[DFT-r2SCAN] Y3Ag2Al9 (Immm): ⟨ε2^inter⟩ (800–2500 nm) = 41
[DFT-r2SCAN] monoclinic Ca4NiAu (C2/c): n(Ni 3d) per atom summed over filled states = 9.2, EF-referenced center of mass of the occupied Ni 3d partial DOS = -1.52 eV, n(Au 5d) per atom summed over filled states = 9.9, EF-referenced center of mass of the occupied Au 5d partial DOS = -4.86 eV
[r2SCAN+U] Mn3Sn2V(PO4)6 (R3): magnetization = 0.36 T
[DFT-r2SCAN] rhombohedral K2Sm2IrO7 (R-3c): bulk/shear modulus ratio = 2.04, compressional wave velocity = 4.75 km/s, speed of sound (transverse waves) = 2.59 km/s, mean sound speed = 2.89 km/s, θD = 353 K, minimum lattice thermal conductivity κ_min = 0.93 W/m·K
[DFT-r2SCAN] cubic NbRe (Pm-3m): enthalpy of formation = -0.4 eV per atom
[r2SCAN+rVV10] trigonal Eu2GeI6 (P-31m): conduction-band effective mass = 0.99 m_e
[r2SCAN+rVV10] monoclinic Na2CaPuCl8 (P2/m): enthalpy of formation = -2.3 eV per atom
[r2SCAN+rVV10] NaClO2·3H2O (P-1): elastic constant C11 = 29.9 GPa, elastic constant C12 = 13.4 GPa, elastic constant C13 = 17.0 GPa, elastic constant C22 = 34.0 GPa, elastic constant C23 = 15.0 GPa, elastic constant C33 = 30.2 GPa
[DFT-r2SCAN] MgTiN2 (Pnma): n(Ti 3d) per atom summed over filled states = 2.2, occupied Ti 3d band center relative to the valence band maximum = -3.41 eV, n(N 2p) per atom summed over filled states = 4.5, occupied N 2p band center relative to the valence band maximum = -3.02 eV
[DFT-r2SCAN] tetragonal ordered Pd3In0.25Ga0.75 (P4/mmm): electronic density of states at the Fermi level N(EF) = 0.78 per eV per atom
[DFT-r2SCAN] orthorhombic Y3Au2Ga9 (Immm): CIE 1976 lightness = 82, CIE a* = -1, yellowness (b*) = 1, C* = 2
[r2SCAN+rVV10] monoclinic AgSn3Te4 (P2/c): zz component of the Ag electric-field-gradient tensor in its principal axis system = 0.23 ×10²¹ V/m², Ag-site field-gradient asymmetry parameter = 0.18
[DFT-r2SCAN] tetragonal Zr2MnZn (P4/mmm): magnetization M = 0.0 μB/atom
[r2SCAN+rVV10] orthorhombic FrZnCmSe3 (Cmcm): conduction-band effective mass = 0.45 m_e
[DFT-r2SCAN] hexagonal AgF (P63/mmc): volume per atom = 18 Å3/atom [experimental value: AgF (Fm-3m): volume 14.89 Å³/atom (diffraction)]
[DFT-r2SCAN] Sr2Ni4InSn3 (P-4m2): density = 7.05 g/cm3